Task: estimate the r2SCAN result for orthorhombic C1 N1 Ta1 V1 in Imm2.
Answer: density 10.70 g/cm³, mean distance to the nearest neighbour 2.159 Å, lattice constant a 2.792 Å, lattice constant b 2.859 Å, lattice constant c 10.04 Å and mean distance from the V site to its 6 nearest neighbours 2.150 Å

Task: estimate the HISS result for trigonal Hf1 N3 Nb1 Ti1 in P312.
Answer: density of states within about 0.4 eV of the Fermi level 0.380 states/eV per atom

Experiment gives HgSe (F-43m) a volume of 27.98 Å³/atom (diffraction).
Q: What does WC give for zinc blende HgSe in F-43m?
A: The volume is 29.2 Å³/atom.

Task: estimate the HSE06 result for monoclinic Cu6 S1 Se3 Tl2 in Cm.
Answer: calculated band gap 0.97 eV

Q: What does r2SCAN give for tetragonal In1 Ni1 Sn1 in P4/nmm?
A: The resistivity times mean free path, ρλ (along c) is 20.53 10⁻¹⁶ Ω m².

Task: estimate the LDA result for AgCu2 in I4/mcm.
Answer: density of states within about 0.2 eV of the Fermi level 0.288 states/eV per atom

Q: What does PBEsol give for ScLaRu2Sn2 in P4mm?
A: The resistivity times mean free path, ρλ (in the basal plane) is 18.46 10⁻¹⁶ Ω m², the resistivity times mean free path, ρλ (along c) is 34.86 10⁻¹⁶ Ω m² and the Poisson's ratio (Hill average) is 0.354.

Task: estimate the LAK result for LiIBr2 in P63/mmc (+2% uniaxial strain along [1-100]).
Answer: calculated band gap 1.19 eV